DFT results

Q: What does r2SCAN give for the (11-20) surface of BaSrO2 (space group R-3m) (3.8 Å film)?
A: The electron affinity is 0.91 eV.

Q: What does LDA give for the rhombohedral NaAgClBr(11-20) surface (space group R3m) (8.3 Å film)?
A: The electron affinity is 3.74 eV.

Q: What does LDA give for a (10-10) slab of low quartz (SiO2) (10.0 Å film)?
A: The electron affinity is 4.01 eV.
In the lab, SiO2 (amorphous) shows an electron affinity of 0.9 eV (300 K, approximate).

Task: estimate the SCAN result for the (0001) surface of SnO2 (space group P3221) (10.4 Å film).
Answer: electron affinity 5.55 eV
Experimentally, SnO2 (P42/mnm) has an electron affinity of 4.5 eV.

Q: What does PBEsol give for the orthorhombic LiP5(100) surface (space group Pna2_1) (5.3 Å film)?
A: The electron affinity is 3.93 eV.

Task: estimate the HSE06@PBE result for the rhombohedral MgSiN2(11-20) surface (space group R3m) (4.6 Å film).
Answer: electron affinity 3.45 eV

Task: estimate the HSE03 result for the (11-20) surface of In2NP (space group P3m1) (7.8 Å film).
Answer: electron affinity 4.50 eV

Task: estimate the r2SCAN result for an ultrathin sheet of β-HfNI (2 layers).
Answer: electron affinity 4.02 eV

Q: What does PBE give for a (11-20)-cut slab of ordered Cd0.25Zn0.75S (about 8 Å thick (on the ordered crystal's own axes), with Te for the outermost S)?
A: The electron affinity is 3.73 eV.

Task: estimate the HSE06@PBE result for the wurtzite CdTe(10-10) surface (4.0 Å film).
Answer: electron affinity 3.45 eV
Experimentally, CdTe (cubic, F-43m) has an electron affinity of 4.28 eV.

Task: estimate the PBE result for a sheet of MoSe2.
Answer: electron affinity 3.87 eV

Task: estimate the PBEsol result for the orthorhombic BaAg2SnSe4(001) surface (space group I222) (8.6 Å film).
Answer: electron affinity 4.33 eV

Q: What does HSEsol give for the (111) surface of Cu2O (space group Pn-3m) (7.3 Å film)?
A: The electron affinity is 3.84 eV.
Measurements on Cu2O (cuprite, Pn-3m) find an electron affinity of 3.3 eV (approximate).

Task: estimate the PBE+D3 result for the rhombohedral In5Sb4Bi(11-20) surface (space group R3m) (7.0 Å film).
Answer: electron affinity 4.18 eV

Q: What does PBE+D3(BJ) give for an ultrathin sheet of monoclinic HfSn2SSe5 (space group Cm) (2 layers) (remark: doubtful)?
A: The electron affinity is 5.64 eV.

Q: What does PBE give for a sheet of α-GeSe (space group Pnma) (3 layers)?
A: The electron affinity is 3.61 eV.
When GeSe (Pnma) is measured, the electron affinity is 4.27 eV (ionisation energy less the band gap).

Q: What does PBE+D3(BJ) give for an ultrathin sheet of SnSSe (remark: doubtful)?
A: The electron affinity is 5.24 eV.

Task: estimate the PBEsol result for a (001) slab of periclase (MgO) (8.4 Å film).
Answer: electron affinity 1.65 eV
As measured, MgO (Fm-3m) has an electron affinity of 1 eV.

Q: What does HSE06@PBE give for the tetragonal KAuCl4(100) surface (space group I4/mcm) (10.6 Å film)?
A: The electron affinity is 5.05 eV.

Q: What does optB88-vdW give for an ultrathin sheet of orthorhombic LaYO2I2 (space group Imma) (1 layer)?
A: The electron affinity is 2.79 eV.

Q: What does PBE give for an ultrathin sheet of Tl5InI6 (remark: doubtful)?
A: The electron affinity is 2.58 eV.

Task: estimate the PBE result for the rhombohedral ordered In0.25Ga0.25Al0.5P(11-20) surface (space group R3m) (5.9 Å film).
Answer: electron affinity 5.07 eV

Q: What does HSE06 give for the rhombohedral AlBN2(11-20) surface (space group R3m) (14.2 Å film) (remark: doubtful: the cells may differ in a second way, such as a distortion that only some of them made, so their differences needn't come from the stated change)?
A: The electron affinity is 2.06 eV.

Task: estimate the r2SCAN result for the trigonal MgCdAsCl(11-20) surface (space group P3m1) (8.8 Å film) (remark: doubtful: the cells may differ in a second way, such as a distortion that only some of them made, so their differences needn't come from the stated change).
Answer: electron affinity 4.83 eV